Compound; Symmetry; Case; Theory; Remark; Result; measured
Ba₃Ti₃O₈; Cmmm; -; DFT (r2SCAN); -; formation enthalpy -3.25 eV/atom; -
LuZr₅Ge₄; P4/m; (001) slab; the study of adsorption in HSE06 (starting from r2SCAN's structures); -; CO adsorption energy (HSE06) -4.455 eV; -
Ag2HgSiSe3S; Cm; -; QSGW with the vertex; -; "vertex-corrected QSGW band gap 1.52 eV; lowest direct QP bandgap (QSGW incl. vertex correction) 1.56 eV"; -
BiSnSe₂F; P4/nmm; -; r2SCAN+rVV10; -; formation enthalpy -0.97 eV/atom; -
LuNi2Si2; I4/mmm; (104) surface, no spin; DFT (r2SCAN); -; surface energy 1.79 J/m2; -
Nb₄Re; R3̄m; (101̄1) slab; DFT (r2SCAN); -; workfunction 3.43 eV; -
Heusler LaCu₂In; -; compare: mixture; DFT-LDA; -; "V_LDA 18.77 Å³/atom; E_form calculated within the LDA -0.255 eV/atom"; volume = 20.14 Å³/atom (diffraction)
RbAsH₂; Pmmn; -; r2SCAN+rVV10; -; formation enthalpy -0.30 eV/atom; -
Co₂P; P6̄; (001) slab; DFT (r2SCAN); -; surface energy 2.01 J/m2; -
La₃RhO₆; R3̄; -; DFT (r2SCAN); -; cell volume per atom 15.5 Å³/atom; -
ordered Rb₀.₇₅Na₀.₂₅; P6₃/mmc; -; r2SCAN+rVV10; -; "mass per unit volume 1.55 g/cc; energy above the lowest-energy combination of other phases 21 meV atom⁻¹; E_coh per atom 0.89 eV/atom; electronic density of states at the Fermi level N(E_F) 0.76 per eV per atom"; -
Y₂NiGa; P2₁/m; -; DFT (r2SCAN); -; formation enthalpy -0.53 eV/atom; -
Cd15PdO8Te8; C2; -; DFT (r2SCAN); -; total magnetic moment per atom 0.00 μ_B/atom; -
La₁₆MnO₁₆Se₃S₈; Fmm2; -; DFT (r2SCAN); the magnetic order is undecided; total magnetic moment per atom 0.11 μ_B/atom; -
Ca₃Ir₂Ge₂; Pbcm; -; hybrid DFT (HSE06); -; calculated band gap 0.00 eV; -
SrRhGa₆; P4/mmm; -; DFT (r2SCAN); -; "O adsorption energy (r2SCAN) -1.03 eV; CO adsorption energy (r2SCAN) -1.41 eV"; -
Pd₁₃Ge₂; P1̄; (212) slab; RPBE; -; surface energy 0.99 J/m2; -
YIn₃S₆; P2₁/m; -; r2SCAN+rVV10, Reuss's bound at 300 K; -; r2SCAN Reuss-averaged bulk modulus at 300 K 69.8 GPa; -
Zr₈Ge₇SiO₃₂; I4̄; -; hybrid DFT (HSE06); -; calculated band gap 5.84 eV; -
LaNi₂Si; Cmcm; (131) slab; DFT (r2SCAN); -; r2SCAN molecular adsorption energy of H₂O -0.85 eV; -
Cu₂HgSiTe₂S₂; C2; -; the study of doping limits (r2SCAN, against HSE06's band edges); -; "n-type doping limit (E_CBM − E_F) 0.652 eV; Fermi-level limit for hole doping, measured upward from the top of the valence band -0.27 eV"; -
Bi3TaO7; C2221; -; DFT (r2SCAN); -; "mass per unit volume 9.33 g/cc; energy above the lowest-energy combination of other phases 20 meV atom⁻¹; E_coh per atom 5.05 eV/atom"; Bi3TaO7 (phase not stated): density = 9.327 g/cm³ (from XRD lattice parameters)
ilmenite-type MgTiO₃; -; (101̄4) slab; DFT (r2SCAN); about 1.5 eV less on a face of like energy; "χ (semilocal DFT) 3.61 eV; ionization potential (semilocal DFT) 7.66 eV"; -
MnFeGa; P6₃/mmc; (112̄4) slab; DFT (r2SCAN); -; surface energy 1.66 J/m2; -